Q: What does r2SCAN+U give for Ni5Pd3O12 (space group R3)?
A: The average volume per atom is 10 Å^3/atom.

Task: estimate the r²SCAN result for Hf₁₈MgLi₅N₂₄ (space group Cm, #8).
Answer: polarised reflectance contrast ΔR at 633 nm 25 points, mean imaginary relative permittivity ε″ due to interband transitions in the 800–2500 nm range 8.2, volume-normalized absorption cross-section of a small spherical particle in water, averaged over λ = 700–1350 nm 23.1 μm² per μm³ and volume-normalized absorption cross-section of a small spherical particle in water, averaged over λ = 400–700 nm 12.8 μm² per μm³

Task: estimate the r²SCAN result for Cd₅Cu₂Cs₄S₈ (space group C2, #5).
Answer: density ρ 4.54 g/cm3

Q: What does r2SCAN+rVV10 give for SnO₂ (space group I4/m, #87)?
A: The density ρ is 5.58 g/cm3, the ΔE vs. competing phases is 132 meV per atom and the cohesive energy (E_coh) is 4.88 eV per atom.
Measurements on SnO2 (rutile, P42/mnm) find a density of 6.85 g/cm³. Measurements on SnO2 (tetragonal, P42/mnm) find a cohesive energy of 1370 kJ/mol (atomization energy at 0 K).

Q: What does HSE06 give for Be₂Si₃CN₄ (space group P4̄m2, #115)?
A: The formation energy from the elements is -1.1 eV per atom.

Task: estimate the r2SCANh result for Ti₂ZrZn₃N₆ (space group Cmc2₁, #36).
Answer: formation energy from the elements -1.1 eV per atom

Task: estimate the r2SCAN+U result for AgCu4Ta3O12 (space group P-1) (temperature: 300).
Answer: relative weight of four-phonon processes in the scattering of heat-conducting phonons at 300 K (r2SCAN+U Boltzmann transport) 12.4 % and Λ50 (r2SCAN+U phonon BTE, 300 K) 10.0 nm

Task: estimate the r2SCAN+U result for NiLiO₂ (space group C2/m, #12).
Answer: calculated minimum direct energy gap 0.91 eV
Measurements on NiLiO2 (R-3m) find a band gap of 0.4 eV (powder).